[MACE-MPA-0 (machine-learned potential)] AlGa2InP3N (#6): V/N = 19 Å³/atom
[SevenNet-0 (machine-learned potential)] L1₁-ordered CuPt: V/N = 14 Å³/atom
[PBEsol] ordered Sn0.5Si0.5O2 (#65): V/N = 10 Å³/atom
[r²SCAN] B4Al4P6SbAs (#44): V/N = 17 Å³/atom
[Buckingham (force field)] rutile titanium(IV) oxide: V/N = 10 Å³/atom [measured: volume 10.41 Å³/atom (diffraction)]
[PBE] silicon(IV) oxide (#9): V/N = 16 Å³/atom [measured: volume 14.65 Å³/atom (diffraction)]
[r²SCAN] W6C5 (#12): V/N = 11 Å³/atom
[r²SCAN] Tl2AlInSe4 (I-42m): V/N = 28 Å³/atom
[PET-MAD-S 1.6 (machine-learned potential)] CuTi (#187): V/N = 14 Å³/atom [measured: CuTi (P4/mmm): volume 14.08 Å³/atom (diffraction)]
[PBEsol] ordered AlP0.6As0.4 (#160): V/N = 21 Å³/atom
[PBEsol] AuLa (#63): V/N = 27 Å³/atom
[PET-MAD-S 1.6 (machine-learned potential)] CdMg3SeTe2S (Pmm2): V/N = 29 Å³/atom
[PET-OMAD-S (machine-learned potential)] GaInAlPSb2 (#20): V/N = 27 Å³/atom
[LAK] Pt2CsSe3 (#166): V/N = 30 Å³/atom
[MACE-MPA-0 (machine-learned potential)] ordered Ta0.5Nb0.5N (#6): V/N = 11 Å³/atom
[MACE-MPA-0 (machine-learned potential)] hawleyite (cadmium monosulfide): V/N = 26 Å³/atom [measured: volume 24.81 Å³/atom (diffraction)]
[PET-OMAD-S (machine-learned potential)] GaAlNAs (P3m1): V/N = 17 Å³/atom
[MACE-MPA-0+D3(BJ) (machine-learned potential)] skippenite (Bi2Se2Te) (R-3m): V/N = 30 Å³/atom [measured: volume 29.43 Å³/atom (diffraction)]
[MACE-MPA-0 (machine-learned potential)] corundum (aluminum(III) oxide): V/N = 9 Å³/atom [measured: volume 8.48 Å³/atom (diffraction)]
[revPBE] ScInO3 (R3c): V/N = 13 Å³/atom
[vdW-DF-cx] silver lanthanum double tungstate (#12): V/N = 14 Å³/atom
[PBE] SnIn (#123): V/N = 28 Å³/atom
[MACE-MPA-0 (machine-learned potential)] Co8WTaTi2 (#156): V/N = 12 Å³/atom
[r²SCAN] GaIn5P3As3 (#157): V/N = 26 Å³/atom
[PBE] ordered W0.75Mo0.25Si2 (#71): V/N = 14 Å³/atom
[PBE+D3(BJ)] HfZrTi2Se8 (P2/m): V/N = 22 Å³/atom
[PET-OMat-S+D3(BJ) (machine-learned potential)] mercury(II) telluride (#216): V/N = 35 Å³/atom [measured: volume 34.01 Å³/atom (diffraction)]
[PBE] TiNb2C3 (#71): V/N = 11 Å³/atom
[MACE-MPA-0 (machine-learned potential)] Si3CO8 (#5): V/N = 12 Å³/atom
[PBEsol] NiCo2Si6 (#139): V/N = 13 Å³/atom
[PBE] Ti2Si2N4SO (#8): V/N = 13 Å³/atom
[SevenNet-l3i5 (machine-learned potential)] argentic oxide (#131): V/N = 15 Å³/atom [measured: AgO (C2/c): volume 13.33 Å³/atom (diffraction)]